compound & space group & system & theory & remark & ω_max(Γ) [1/cm] & expt. \\
\hline
rock-salt zirconium(III) nitride & Fm-3m & - & RPBE & without LO-TO splitting & 466 & - \\
antifluorite dilithium telluride & - & - & PBEsol & without LO-TO splitting & 305 & - \\
SnSi3C4 & P-43m & - & LDA & without LO-TO splitting & 801 & - \\
gallium monophosphide (GaP) & - & - & GFN1-xTB (tight binding) & without LO-TO splitting & 300 & highest zone-centre phonon 364.2 cm⁻¹ (far-infrared ellipsometry) \\
monoclinic Ta2NbCN2 & Pm & - & PET-OMat-S (machine-learned potential) & without LO-TO splitting & 710 & - \\
Mg2ZnSe2Te & Immm & - & PET-OMat-S (machine-learned potential) & without LO-TO splitting & 216 & - \\
cubic NaPt2 & Fd-3m & at the lattice parameters of CaPt2 & PBE & without LO-TO splitting & 203 & - \\
HfSe2 & - & sheet & r2SCAN & without LO-TO splitting & 230 & - \\
WCrB8 & C2/m & - & PET-OMat-S (machine-learned potential) & without LO-TO splitting & 856 & - \\
rock-salt SnSb & Fm-3m & +1.6% biaxial strain in the (001) plane & PBE+D3(BJ) & without LO-TO splitting & 95 & - \\
tetragonal ordered In0.5Al0.5P & P-4m2 & biaxial ε_∥ = -0.8%, (001) plane & r2SCAN & without LO-TO splitting & 418 & - \\
CdMgCl4 & C2/m & - & r²SCAN+D3(BJ) & without LO-TO splitting & 301 & - \\
monoclinic Hf3Zr3CN5 & Cm & - & PET-MAD-S 1.6 (machine-learned potential) & without LO-TO splitting & 667 & - \\
rhombohedral ordered CdS0.5Se0.5 & R3m & - & PBEsol & without LO-TO splitting & 286 & - \\
α-quartz silicon(IV) oxide & P3221 & +3% (0001) biaxial strain, out-of-plane dimension fixed & PBE & without LO-TO splitting & 1140 & unstrained SiO2 (P3221): highest zone-centre phonon 1157 cm⁻¹ (1.5 K, infrared reflectivity fit) \\
orthorhombic EuIn2Al2 & Imm2 & - & SevenNet-l3i5 (machine-learned potential) & without LO-TO splitting & 285 & - \\